{"compound": "Ba2HfO4", "space_group": "I4/mmm", "method": "r2SCAN+U ΔSCF, scaled to measurement", "estimated energy of Ce³⁺'s lowest 4f-5d absorption [eV]": 3.53}
{"compound": "barium tetragermanate-type BaO9Si4", "space_group": "P321", "method": "PBEsol ΔSCF, scaled to measurement", "estimated energy of Ce³⁺'s lowest 4f-5d absorption [eV]": 4.06}
{"compound": "Ca3Si2O7", "space_group": "Ima2", "method": "r2SCAN+U ΔSCF, scaled to measurement", "estimated energy of Ce³⁺'s lowest 4f-5d absorption [eV]": 3.39}
{"compound": "olivine-type GdGeNaO4", "method": "r2SCAN+U ΔSCF, scaled to measurement", "estimated energy of Ce³⁺'s lowest 4f-5d absorption [eV]": 3.30}
{"compound": "BaGaNaS3", "space_group": "Pnma", "method": "r2SCAN+U ΔSCF, scaled to measurement", "estimated energy of Ce³⁺'s lowest 4f-5d absorption [eV]": 3.17}
{"compound": "Y4Ga2O9", "space_group": "P21/c", "method": "PBEsol ΔSCF, scaled to measurement", "estimated energy of Ce³⁺'s lowest 4f-5d absorption [eV]": 3.15}
{"compound": "As3Ca5ClO12", "space_group": "P6_3", "method": "r2SCAN+U ΔSCF, scaled to measurement", "estimated energy of Ce³⁺'s lowest 4f-5d absorption [eV]": 3.81}
{"compound": "Cs2GdI6Na", "space_group": "Fm-3m", "method": "r2SCAN+U ΔSCF, scaled to measurement", "estimated energy of Ce³⁺'s lowest 4f-5d absorption [eV]": 3.17}
{"compound": "gadolinium orthoaluminate perovskite", "method": "r2SCAN+U ΔSCF, scaled to measurement", "estimated energy of Ce³⁺'s lowest 4f-5d absorption [eV]": 3.99}
{"compound": "Na2Ca2(CO3)3", "space_group": "Amm2", "method": "r2SCAN+U ΔSCF, scaled to measurement", "estimated energy of Ce³⁺'s lowest 4f-5d absorption [eV]": 3.80}
{"compound": "Ca2F2S", "space_group": "P-3m1", "method": "r2SCAN+U ΔSCF, scaled to measurement", "estimated energy of Ce³⁺'s lowest 4f-5d absorption [eV]": 3.24}
{"compound": "HLaO3Si", "space_group": "P-62c", "method": "r2SCAN+U ΔSCF, scaled to measurement", "estimated energy of Ce³⁺'s lowest 4f-5d absorption [eV]": 3.96}
{"compound": "scheelite-type barium tungsten oxide", "space_group": "I4_1/a", "method": "r2SCAN+U ΔSCF, scaled to measurement", "estimated energy of Ce³⁺'s lowest 4f-5d absorption [eV]": 3.90}
{"compound": "ordered Sr0.8Ca0.2O", "space_group": "I4/m", "method": "r2SCAN+U ΔSCF, scaled to measurement", "estimated energy of Ce³⁺'s lowest 4f-5d absorption [eV]": 2.50}
{"compound": "scheelite strontium tungsten oxide", "space_group": "I4_1/a", "method": "r2SCAN+U ΔSCF, scaled to measurement", "estimated energy of Ce³⁺'s lowest 4f-5d absorption [eV]": 3.74}
{"compound": "BaN2O2Si2", "space_group": "Pbcn", "method": "r2SCAN+U ΔSCF, scaled to measurement", "estimated energy of Ce³⁺'s lowest 4f-5d absorption [eV]": 3.28}